Simulation summary

## rock-salt YN
HSE results
theoretical smallest valence-to-conduction band separation at the same k-point: 1.55 eV
theoretical Eg^SOC: 1.06 eV
experimental value: smallest direct gap 1.45 eV (powder, optical absorption edge), band gap 1.5 eV

## orthorhombic Ga6Ra5O14 (Cmc21, #36)
DD-RSH-CAM with spin-orbit coupling results
theoretical DD-RSH-CAM Eg(min. direct) − Eg(fundamental): 0.13 eV

## monoclinic NbTi3C (C2/m, #12), interstitial H
r²SCAN results
H–host binding energy for a single guest atom: 0.92 eV
ΔV on adding one H atom: 0.6 Å^3
total magnetic moment of the cell with one extra H atom relative to the pristine cell: 0.00 Bohr magnetons

## Tb3Au2In3 (P-62m)
r²SCAN results
remark: 4f moments left out
net spin moment: 0.00 μB/atom

## RuRh2 (I4/mmm), (001) surface
r²SCAN results
work function: 4.79 eV

## monoclinic Ti2Fe4O9 (Cc, #9), (010)-oriented surface
r²SCAN+U results
remark: with the H2O split
energy of adsorption of H2O at a metal or metalloid ion site: -1.86 eV
cation-site adsorption energy of H2O relative to that of NH3: -0.19 eV

## C1b SnPtMn
r²SCAN results
maximum on-site magnetic moment: 4.09 Bohr magnetons
magnetization: 0.77 T
absolute DOS spin polarization at EF: 25 %
lowest energy among non-FM spin configurations, referenced to FM: 8 meV per magnetic atom
experimental value: ordered moment 3.52 μB (cubic half-Heusler, for Mn, 2 K, powder neutron diffraction), saturation moment per atom 1.17 μB (ground state)

## CrB-type YSi (Cmcm), interstitial N
r²SCAN results
total magnetic moment of the cell with one extra N atom relative to the pristine cell: 0.00 Bohr magnetons

## monoclinic Ba2GeTe2Se2 (P21/m, #11)
r²SCAN results
ΔHf: -1.45 eV atom⁻¹

## La3Cu2In3 (Cmcm)
r²SCAN+rVV10 results
volume per atom: 25.7 Å3/atom

## Ge3Te2Se (P-3m1)
the study of doping limits (r²SCAN+rVV10, against HSE06's band edges) results
n-type doping limit below the conduction band minimum: 0.51 eV
EF − EV at the p-type doping limit: -0.78 eV

## ZnBeSi2N4 (Pc)
r²SCAN+rVV10 results
bulk modulus K: 224 GPa